Calculations on CsCl-type AlIr (at 16 GPa) with vdW-DF-cx yield an atomic volume of 12.8 Å3/atom.
Calculations on Hg₂Cs₂Br₂I₃Cl (No. 6) (-0.8% uniaxial strain along [001]) with SevenNet-0 (machine-learned potential) (remark: doubtful: it relaxed to a cell whose proportions differ from the given one's by over 8%) yield an atomic volume of 49.8 Å3/atom.
Calculations on PtCoLaSi₂ (No. 129) with vdW-DF2 yield an atomic volume of 18.8 Å3/atom.
Calculations on RuNbTi₂N₄ (No. 187) with HSE03 yield an atomic volume of 9.9 Å3/atom.
Calculations on ZnLa₂Sb₄ (No. 115) with MS0 yield an atomic volume of 28.2 Å3/atom.
With HSE06+D3, we obtain for ZrICl (No. 1) (Cm order) an atomic volume of 28.7 Å3/atom.
With r2SCAN meta-GGA, we obtain for Co (Im-3m) an atomic volume of 11.0 Å3/atom. Measurements on Co (Fm-3m) find a volume of 11.17 Å³/atom (diffraction).
With DFT-LDA, we obtain for zinc-blende GaSb (F-43m) an atomic volume of 27.6 Å3/atom.
With HSE06+D3, we obtain for C₆H₄F₈N₂O₆ (No. 2) (at 0.5 GPa) an atomic volume of 10.4 Å3/atom. Experiment gives C6H4F8N2O6 (P-1) at ambient pressure a volume of 11.69 Å³/atom (293 K, diffraction).
With GGA-PBEsol, we obtain for Pt7In3 (C2/m) (-0.8% uniaxial strain along [010]) an atomic volume of 16.2 Å3/atom.
Calculations on Na2CdZnF6 (Fm-3m) with PET-MAD-S 1.6 (machine-learned potential) yield an atomic volume of 14.4 Å3/atom.
With PBEsol+D3(BJ), we obtain for C10H8 (P21/c) an atomic volume of 8.8 Å3/atom. Measurements on it find a volume of 9.50 Å³/atom (80 K, diffraction).
With r2SCAN meta-GGA, we obtain for Ga₂AsSb (No. 39) an atomic volume of 25.6 Å3/atom.
With PET-OMat-S (machine-learned potential), we obtain for AlCoRuNb (No. 216) an atomic volume of 14.2 Å3/atom.
With rev-vdW-DF2, we obtain for La₂AsBr₂ (No. 164) an atomic volume of 32.2 Å3/atom.
Calculations on Zr₃HfLi₂N₆ (No. 8) (at 6 GPa) with HSE06 hybrid DFT yield an atomic volume of 11.2 Å3/atom.
Calculations on C₁₀H₆Br₂AgI₄N₂ (No. 2) (at 2 GPa) with DFT-LDA yield an atomic volume of 15.3 Å3/atom.
Calculations on MoPbBa₂O₆ (No. 87) with CHGNet 0.3.0+D3(BJ) (machine-learned potential) yield an atomic volume of 16.3 Å3/atom.
With MACE-MPA-0 (machine-learned potential), we obtain for TlMgO₆Br (No. 149) an atomic volume of 12.2 Å3/atom.
Calculations on CdSiN2 (R-3m) with GGA-PBEsol yield an atomic volume of 15.1 Å3/atom.
With r2SCAN meta-GGA, we obtain for Pb₂Ge₃C (No. 8) an atomic volume of 24.0 Å3/atom.
Calculations on C₁₆H₁₀ZnN₄O₂ (No. 2) with HSE06+D3 yield an atomic volume of 10.0 Å3/atom.
With BLYP, we obtain for Bi₅SiS₄ (No. 87) an atomic volume of 29.1 Å3/atom.
Calculations on Zn₃Cu₂PdSc₂Hf (No. 38) (+0.75% biaxial strain in the (001) plane) with PET-OMat-S (machine-learned potential) yield an atomic volume of 16.7 Å3/atom.